CsYHgSe3 (Cmcm): calculated and measured properties

### Density
| source | value | notes |
|---|---|---|
| r2SCAN | 5.706 g/cm³ | calculated |
| PBE | 5.57 g/cm³ | calculated |
| HSE06 | 5.673 g/cm³ | calculated |
| HSEsol | 5.96 g/cm³ | calculated |
| HSE06+D3 | 6.17 g/cm³ | calculated |
| r²SCAN+rVV10 | 5.91 g/cm³ | calculated |
| lab | 5.954 g/cm³ | orthorhombic, calculated from X-ray cell |

### Volume
| source | value | notes |
|---|---|---|
| PBE | 32.78 Å³/atom | calculated |
| MS2 | 31.56 Å³/atom | calculated |
| r²SCANh | 31.85 Å³/atom | calculated |
| B3LYP | 34.36 Å³/atom | calculated |
| PBE0 | 32.15 Å³/atom | calculated |
| PBE+D3 | 30.76 Å³/atom | calculated |
| r²SCAN50 | 31.47 Å³/atom | calculated |
| PBEsol | 30.44 Å³/atom | calculated |
| HSE06 | 32.19 Å³/atom | calculated |
| PET-OMAD-S (machine-learned potential) | 30.33 Å³/atom | calculated |
| LDA | 28.95 Å³/atom | calculated |
| revPBE | 34.52 Å³/atom | calculated |
| vdW-DF-cx | 30.36 Å³/atom | calculated |
| r2SCAN | 31.98 Å³/atom | calculated |
| lab | 30.65 Å³/atom | 153 K, diffraction |

### Band gap
| source | value | notes |
|---|---|---|
| PBEsol | 1.37 eV | calculated |
| LDA | 1.29 eV | calculated |
| M08-HX | 4.61 eV | calculated |
| DD-RSH-CAM with spin-orbit coupling, on the r²SCAN+rVV10 structure | 2.85 eV | calculated |
| revPBE | 1.46 eV | calculated |
| PBE+D3 | 1.43 eV | calculated |
| WC | 1.33 eV | calculated |
| r²SCAN with spin-orbit coupling, on the r²SCAN+rVV10 structure | 1.80 eV | calculated |
| PBE | 1.40 eV | calculated |
| GW (G0W0 from HSE06) | 2.80 eV | calculated |
| rSCAN | 1.83 eV | calculated |
| vdW-DF2 | 1.11 eV | calculated |
| PBEsol-1/2, on the r²SCAN+rVV10 structure | 2.52 eV | calculated |
| r2SCAN | 1.84 eV | calculated |
| lab | 2.54 eV | single crystal, (001) face, single-crystal optical absorption |